DFT results

Compound & Symmetry & System & expt. & Functional & Cell volume per atom [A^3/atom] \\
\hline
BaPbZr2O6 & Pmm2 & +3% biaxial strain in the (001) plane & - & PET-MAD-S 1.6 (machine-learned potential) & 15.4 \\
EuNi$_{5}$As$_{3}$ & Cmcm & - & - & PBE+U & 15.1 \\
Y2Sc4AlN7 & Imm2 & +1% uniaxial strain along [100] & - & PBE & 12.2 \\
MgGeSi2P4 & I-4 & - & - & PET-OMat-S (machine-learned potential) & 21.0 \\
CuAu-ordered GaP$_{0.5}$As$_{0.5}$ & - & under biaxial strain of -0.8% in the (001) plane & - & MACE-MPA-0 (machine-learned potential) & 22.0 \\
NbRu & P4/mmm & - & volume = 15.21 Å³/atom (diffraction) & PBEsol & 15.4 \\
Ba$_{2}$LaSbO$_{6}$ & C2/m & pressure: 6 GPa & - & PBEsol & 15.3 \\
ordered GeS$_{0.25}$Se$_{0.75}$ & Pm & +3.6% [100] uniaxial strain & - & rVV10 & 24.7 \\
Tl$_{2}$ZnSiS$_{4}$ & C2/m & - & - & MACE-MPA-0 (machine-learned potential) & 23.0 \\
Ga4TeSe3 & P3m1 & +2.4% biaxial strain in the (0001) plane & - & PET-OMat-S+D3(BJ) (machine-learned potential) & 26.5 \\
PrNi2Sn3 & Cmcm & - & - & PBE & 21.5 \\
Mg$_{2}$Sc$_{2}$AlGaO$_{8}$ & Pm & -0.8% [100] uniaxial strain & - & PET-OMat-S (machine-learned potential) & 11.3 \\
HfSiCSn & R3m & at 3 GPa & - & WC & 17.5 \\
InAlO$_{3}$ & Cm & - & - & r2SCAN & 11.4 \\
SrAl$_{2}$PbO$_{6}$ & P4/mmm & - & - & PBE & 11.2 \\
TaMo & Cmmm & - & - & PBE & 17.0 \\
Li$_{2}$TaVO$_{6}$ & C2/m & - & - & LDA & 10.6 \\
SnO & Fm-3m & - & SnO (P4/nmm): volume = 17.46 Å³/atom (diffraction) & LDA & 15.6 \\
Zr$_{2}$VRu$_{3}$Si$_{3}$ & Amm2 & under biaxial strain of -2.4% in the (001) plane & - & MACE-MPA-0 (machine-learned potential) & 14.9 \\
CsPb$_{4}$As$_{3}$ & P4/mmm & - & - & r2SCAN & 35.7 \\
ordered MnSe$_{0.5}$Te$_{0.5}$ & P-6m2 & - & - & PBEsol & 19.5 \\
ordered Ta$_{0.5}$Nb$_{0.5}$B & Amm2 & +1% [100] uniaxial strain & - & PBE & 11.5 \\
MgSiS$_{3}$ & Cm & pressure: 1.5 GPa & - & rVV10 & 20.8 \\
GeSi4C5 & I-4m2 & +2.4% biaxial strain in the (001) plane & - & GFN1-xTB (tight binding) & 11.8 \\